Computed values

Within DFT (r2SCAN), ScHfTi<sub>2</sub>N<sub>4</sub> (R3m) is found to have a D<sub>calc</sub> of 7.46 g/cm^3, an energy relative to competing phases of 57 meV atom⁻¹, an E<sub>coh</sub> per atom of 6.83 eV/atom and a DOS(E<sub>F</sub>) of 0.36 per eV per atom. Within phonons alone in r2SCAN, at 300 K, PtAuPbBi (P3m1) is found to have a r2SCAN electron mean free path at room temperature of 7.3 nm. Li<sub>4</sub>MgPdHg<sub>2</sub> (I4/mmm) was studied in DFT (r2SCAN), where its volume per atom equals 16.3 Å³/atom. KYPd<sub>2</sub>P<sub>2</sub> (P6<sub>3</sub>/mmc) was studied in DFT (r2SCAN), where its theoretical E<sub>g</sub> equals 0.00 eV. defect chalcopyrite CdAl<sub>2</sub>S<sub>4</sub> was studied in a calculation of effective masses (r2SCAN on HSE06's structure, without spin-orbit coupling), where its effective hole mass m<sub>h</sub>* along the direction of smallest mass equals 2.79 mₑ, its effective hole mass m<sub>h</sub>* along the direction of largest mass equals 3.10 mₑ, its energy separation between the highest and second-highest valence bands at the VBM k-point equals 0.34 eV, its smallest r2SCAN-calculated vertical energy difference between the electron band and the next band near the CB edge equals 0.61 eV and its minimum splitting between the top two valence bands near the VBM equals 0.15 eV. Ni<sub>3</sub>RhH<sub>4</sub> (Pm-3m) was studied in DFT (r2SCAN), where its min. optical phonon freq. equals 100 cm-1, its highest Γ-point phonon frequency without LO–TO splitting equals 769 cm-1 and its hydrogen vibration frequency with the remaining atoms frozen equals 554 cm-1. Within DFT-PBEsol, SnPO<sub>3</sub>F (Cc) is found to have a formation energy from the elements of -2.10 eV/atom. RbTlSe (Pnma) was studied in hybrid DFT (HSE06), where its theoretical smallest direct band-gap energy E<sub>g</sub>,dir equals 2.13 eV. BaAg<sub>2</sub>CuTe<sub>3</sub> (P2<sub>1</sub>/m) was studied in DFT (r2SCAN), where its D<sub>calc</sub> equals 6.86 g/cm^3, its energy relative to competing phases equals 69 meV atom⁻¹ and its DOS(E<sub>F</sub>) equals 0.07 per eV per atom. MgIn2F4 (I4/mmm) was studied in DFT (r2SCAN) (remark: without LO-TO splitting), where its highest optical phonon frequency at Γ equals 523 cm-1. SrPd2Ge2 (I4/mmm) was studied in DFT (r2SCAN), where its total solar absorptance of a smooth, flat surface equals 40 %, its localised surface plasmon Q factor (−ε<sub>1</sub>/ε<sub>2</sub>) for 532 nm light equals 0.31, its R at 532 nm equals 44 %, its T<sub>vis</sub> (daylight, 10 nm thick film) equals 50 % and its reflectance difference between polarizations at 532 nm equals 26 points. Within DFT (r2SCAN), montroydite (HgO) is found to have a volume per atom of 16.7 Å³/atom. As measured, it has a volume of 16.07 Å³/atom (diffraction). Within r2SCAN, for the best-conducting or the mean polarisation, LiBa2Ge3 (P6/mmm) is found to have a lowest plasmon energy for the electric field along the most conductive direction or averaged over directions of 10.86 eV. Mg3PdAl5 (P-62m) was studied in r2SCAN, for the best-conducting or the mean polarisation, where its lowest plasmon energy for the electric field along the most conductive direction or averaged over directions equals 14.70 eV. CaCdIn<sub>4</sub>Sn<sub>2</sub> (P4/mmm) was studied in DFT (r2SCAN), where its formation energy from the elements equals -0.10 eV/atom. TlLu<sub>2</sub>Te<sub>6</sub> (I4/mmm) was studied in vdW-DF-cx, where its D<sub>calc</sub> equals 8.07 g/cm^3, its energy relative to competing phases equals 50 meV atom⁻¹ and its DOS(E<sub>F</sub>) equals 0.18 per eV per atom. RbYCdSe<sub>3</sub> (Cmcm) was studied in an independent-particle absorption spectrum (r2SCAN, shifted to HSE06's gap), where its double refraction for 589 nm light equals 0.164, its real part of the complex refractive index at 589 nm equals 2.44 and its theoretical offset of the absorption edge above E<sub>g</sub> equals 0.11 eV. Li2CuSiP (Amm2) was studied in DFT-PBE, where its D<sub>calc</sub> equals 3.18 g/cm^3, its energy relative to competing phases equals 316 meV atom⁻¹, its E<sub>coh</sub> per atom equals 3.11 eV/atom and its DOS(E<sub>F</sub>) equals 0.32 per eV per atom. Within DFT-PBEsol, KNb<sub>3</sub>O<sub>7</sub> (I-4m2) is found to have a D<sub>calc</sub> of 5.35 g/cm^3 and a DOS(E<sub>F</sub>) of 0.15 per eV per atom. KSnSb (R3m) was studied in r2SCAN+rVV10, where its electron DOS mass equals 0.96 mₑ, its m*<sub>e</sub> along the lightest axis equals 0.22 mₑ, its m*<sub>e</sub> along the heaviest axis equals 0.46 mₑ, its energy separation to the next conduction band at the CBM equals 1.75 eV, its hole density-of-states effective mass equals 1.25 mₑ and its effective hole mass m<sub>h</sub>* along the direction of smallest mass equals 0.13 mₑ. Within a learned potential, quasi-harmonic to first order, on a structure that the potential relaxed and DFT didn't, RuPd<sub>3</sub>Al<sub>4</sub> (Im-3m) is found to have a MLIP-predicted c-axis CTE at room temperature of 11.3 ppm/K. Within DFT (r2SCAN), Ta<sub>3</sub>C<sub>2</sub>S<sub>2</sub> (R-3m) is found to have a net magnetic moment μ of 0.00 μB per atom. Na<sub>3</sub>ScGe<sub>2</sub>O<sub>7</sub> (Pnma) was studied in DFT (r2SCAN), where its net magnetic moment μ equals 0.00 μB per atom. Within DFT (r2SCAN), K<sub>3</sub>NaCl<sub>4</sub> (P4/mbm) is found to have a theoretical E<sub>g</sub> of 5.56 eV.